compound  space group  system  measured  theory  remark  result
cubic TiSrO₃  Pm3̄m, No. 221  -  volume = 11.91 Å³/atom (diffraction)  SevenNet-0 (machine-learned potential)  -  volume 12.3 Å³/atom
rock-salt LiCl (001)  Fm3̄m, No. 225  12.7 Å film  -  revTPSS  -  electron affinity 0.89 eV
Hf₄CN₃  Pm3̄m, No. 221  neutral C-on-N antisite defect (C_N), 32-atom cell  -  DFT (r2SCAN)  -  mean outward shift of the defect site's first shell of neighbours -0.024 Å; largest shift of a host atom 0.030 Å
ZrO2  P42/nmc  P substituting for O, 1 in 16  -  DFT-PBEsol  -  net spin moment of the cell 1 μB; largest spin moment on one atom 0.314 μB
Cd6SSe5  R3  neutral Cd vacancy (site 4 of 4), 24-atom cell, from the pure elements  -  DFT (r2SCAN)  -  formation energy 4.04 eV
ReMoS₄  Pm, No. 6  free-standing 2D crystal, 2 layers  -  PBE+SOC  -  density of states within about 0.2 eV of the Fermi level 0.486 states/eV per atom
Te₇Se₂  P1, No. 1  -  -  DFT-PBE  doubtful: the cell and its end members may not have kept one structure  energy of mixing from Te and Se in the P3121 structure -4.605 meV/atom
IrRu  P4/mmm, No. 123  -  -  DFT (r2SCAN)  -  density of states within about 0.2 eV of the Fermi level 0.854 states/eV per atom; mean Fermi velocity 7.207 10⁵ m/s
GeSiC (010)  C2/m, No. 12  3.4 Å film  -  DFT (LDA)  -  calculated band gap 0.00 eV
Al₂Hf₄CN (112̄0)  P3̄m1, No. 164  4.8 Å film  -  DFT-PBEsol  -  work function 3.68 eV
β-MoTe₂  -  free-standing 2D crystal, 1 layer  -  rev-vdW-DF2  doubtful: it includes the strain energy of another functional's geometry  formation energy -0.16 eV/atom
Zn₄SrBa₇S₁₂  Pm, No. 6  -  -  DFT-PBE  -  formation energy -1.66 eV/atom
ZrHfC₂  R3̄m, No. 166  -  -  DFT-PBE  doubtful: it includes the strain energy of another functional's geometry  formation energy -0.96 eV/atom
Sb₅As₃  R3m, No. 160  -  -  DFT-PBE  -  bulk modulus 36 GPa
MoAl2  P4/mmm  neutral O interstitial, 36-atom cell, Al-rich  -  DFT (r2SCAN)  -  formation energy -3.24 eV
Hf₂SiGeO₈  P1̄, No. 2  -  -  DFT-PBE  -  hole mass (harmonic mean over directions) 2.077 m_e; energy of mixing from Hf3GeO8 and Si3GeO8 in the C2/m structure 64.46 meV/atom
NiPtGeSi (010)  Pmc2₁, No. 26  11.8 Å film  -  MACE-MPA-0 (machine-learned potential)  -  surface energy 1.46 J/m2
Sn₂AgIrHf₂  R3m, No. 160  -  -  DFT (LDA)  -  lattice constant a 4.454 Å; lattice constant c 21.75 Å
ZnMgSiGeO₆  R3, No. 146  -  -  DFT-PBE  -  volume 9.7 Å³/atom
LiNiAl2  Fm-3m  (110) surface, 6.2 Å film  -  PET-OMat-S (machine-learned potential)  -  surface energy 1.22 J/m2
NaLiO8Cl2  Amm2  (010) surface, 3.4 Å film  -  DFT-PBE  -  electron affinity 2.17 eV
L10 AuNi (110)  -  10.4 Å film  -  DFT-PBE  -  mean distance to the nearest neighbour 2.631 Å; distance between the film's outermost nuclei 8.392 Å; shortest distance between two atoms 2.590 Å
pyrite-type PtP₂  Pa3̄, No. 205  -  -  SCAN  doubtful: it includes the strain energy of another functional's geometry  formation energy -0.91 eV/atom
monoclinic HfO2  P21/c  neutral Hf vacancy, 24-atom cell  -  AM05  -  net spin moment of the cell 4 μB; largest spin moment on one atom 0.835 μB
Co₇Sc₄Ge₆  Im3̄m, No. 229  neutral Sc-on-Co antisite defect (Sc_Co) (6-fold site), 34-atom cell, from the pure elements  -  PET-OMat-S (machine-learned potential)  -  formation energy 1.01 eV
fcc Au  -  -  -  DFT (LDA)  -  density of states within about 0.4 eV of the Fermi level 0.291 states/eV per atom
A15 Nb₃Ge  Pm3̄n, No. 223  Ga substituting for Ge (Ga_Ge), 25% Ga  -  DFT (r2SCAN)  -  density of states within about 0.4 eV of the Fermi level 1.084 states/eV per atom
InS  R3m, No. 160  free-standing 2D crystal, 1 layer  -  PBE+D3(BJ)  -  formation energy -0.53 eV/atom
Al₂BAs₃ (112̄0)  P3m1, No. 156  7.6 Å film  -  DFT-PBEsol  -  surface energy 0.63 J/m2
PdFe (112̄0)  P6̄m2, No. 187  6.8 Å film  -  MEAM (force field)  -  surface energy 2.04 J/m2
Co₄MoTa  F4̄3m, No. 216  vanadium substituting for Ta, 1 in 4  -  DFT-PBEsol  -  density of states within about 0.4 eV of the Fermi level 1.601 states/eV per atom; spin polarisation near the Fermi level -3.53 %; net spin moment of the cell 2.424 μB; largest spin moment on one atom 0.231 μB
Hf₂LaKO₆ (100)  I4̄2m, No. 121  5.7 Å film  -  SevenNet-0 (machine-learned potential)  -  surface energy 0.84 J/m2